MgGeO2 (space group P4mm) by vdW-DF-cx -> calculated band gap 1.48 eV
CuZnO2 (space group P3m1) by PBEsol -> bulk modulus 147 GPa
Pb3GeSe4 (space group P4/mmm) by SCAN -> calculated band gap 0.37 eV
HTaO3 (space group R-3c) by vdW-DF2 -> calculated band gap 2.31 eV; vs experiment: HTaO3 (phase not stated): optical gap 4.7 eV (powder, described as N-doped, UV-vis diffuse reflectance)
tantalum(V) oxide (space group Pmmn), (100) biaxial strain, ε = +1.5% by PBEsol -> calculated smallest direct gap 2.920 eV; vs experiment: unstrained Ta2O5 (Amm2): band gap 4.0 eV (powder, diffuse reflectance)
mercury(II) bromide (space group P42/nmc), (001) biaxial strain, ε_∥ = -3%, ε_⊥ = 0 by r2SCAN+D3(BJ) (remark: without LO-TO splitting) -> highest zone-center phonon frequency 179 cm-1
HfSn2O6 (space group I4/mmm) by PBEsol -> shear modulus (Hill average) 69.17 GPa, Young's modulus (Hill average) 188.5 GPa, elastic constant C11 331.4 GPa, elastic constant C12 275.5 GPa, elastic constant C13 77.48 GPa
CaAl2HfO6 (space group P4/mmm) by r2SCAN+rVV10 (remark: doubtful) -> hole mass (harmonic mean over directions) 0.821 m_e
PbSiSe2Te, nanosheet by r2SCAN -> calculated band gap 0.00 eV
tetragonal rutile vanadium(IV) oxide by PBE -> density 4.620 g/cm³, mean distance to the nearest neighbour 1.922 Å, lattice constant a 4.584 Å, lattice constant c 2.838 Å, mean distance from the V site to its 6 nearest neighbours 1.930 Å; vs experiment: density 4.65 g/cm³ (C4 (rutile type)), a = 4.53, c = 2.869 Å (rutile, high-temperature tetragonal phase)
Ba2OsAlO6 (space group Fm-3m) by LDA (remark: not the ground state) -> net magnetic moment 0.15 μB/atom
Cd3Mg5S8 (space group P3m1) by PET-MAD-S 1.6 (machine-learned potential) -> bulk modulus 59 GPa
NiSiBr6 (space group P4/mmm) by LDA+U -> calculated band gap 0.00 eV
W3MoGeSi7 (space group Amm2), (010) biaxial strain, ε = -1.5% by r2SCAN -> longest distance from Ge to its first shell of neighbours 2.651 Å, strain normal to the (010) plane 0.746 %
beta-trisilicon tetranitride, (0001) biaxial strain, ε = -1.2% by PBEsol -> volume 10.3 Å³/atom; vs experiment: unstrained Si3N4 (P63/m): volume 10.39 Å³/atom (200 K, diffraction)
antimony telluride iodide (space group P21/c) by r2SCAN+D3(BJ) -> density 5.502 g/cm³, mean distance to the nearest neighbour 2.907 Å, lattice constant a 7.516 Å, lattice constant b 8.584 Å, lattice constant c 7.521 Å, β of the conventional cell 110.6 °; vs experiment: SbTeI (Pnma): density 5.96 g/cm³ (298 K, X-ray)
hcp copper, (0001) biaxial strain, ε = +0.8% by SevenNet-0 (machine-learned potential) -> lowest optical phonon at the zone centre (negative if imaginary) 104.5 cm⁻¹
HfRuN2 (space group P3m1) by LDA (remark: doubtful: it includes the strain energy of another functional's geometry) -> formation energy -0.89 eV/atom
SnGeSi10 (space group Cm) by SevenNet-0 (machine-learned potential) (remark: without LO-TO splitting) -> highest zone-center phonon frequency 412 cm-1
cubic barium titanium oxide by PBEsol -> volume 12.6 Å³/atom; vs experiment: volume 12.87 Å³/atom (diffraction)
Y3Co13B2 (space group P6/mmm) by PBE -> volume 12.8 Å³/atom
siderite (ferrous carbonate) (space group R-3c), shear strain of +4.5% between the [1-100] and [0001] directions by MACE-MPA-0 (machine-learned potential) -> energy relative to the unstrained cell 1.548 meV/atom, shear stress 1.098 GPa
CdSb2 (space group Pna21) by PBEsol -> volume 35.0 Å³/atom
BaCaTi2O6 (space group P4/mmm) by rigid-ion Morse (force field) -> lowest optical phonon at the zone centre (negative if imaginary) 101.5 cm⁻¹
zinc-blende GaP (space group F-43m) by B3LYP -> calculated band gap 2.84 eV; vs experiment: band gap 2.24 eV (p-type)
Li2NbBiO6 (space group R3) by TPSS -> calculated smallest direct gap 0.168 eV
RhPt (space group R-3m), (10-10) biaxial strain, ε = -4.5% by PBE -> density of states within about 0.2 eV of the Fermi level 1.445 states/eV per atom, mean Fermi velocity 4.594 10⁵ m/s, energy relative to the unstrained cell 82.53 meV/atom, mean in-plane stress, positive in tension -20.58 GPa
Ba2TiSnO6 (space group P4/mmm), +1.5% axial strain in the [100] direction by PBEsol -> energy relative to the unstrained cell 2.069 meV/atom, uniaxial stress, positive in tension 3.422 GPa
rutile germanium oxide (space group P42/mnm), -4.5% axial strain in the [001] direction by PET-OMAD-S (machine-learned potential) -> volume 9.3 Å³/atom; vs experiment: unstrained GeO2 (P42/mnm): volume 9.21 Å³/atom (diffraction)
HfPbSi2O8 (space group Imm2), at 5 GPa by SCAN -> mean electron effective mass 0.31 m_e
CaZrIr6Si4 (space group P6/mmm) by MACE-MPA-0 (machine-learned potential) -> formation energy -0.72 eV/atom
M'-YTaO4 (space group P2/c) by LDA -> mean electron effective mass 1.57 m_e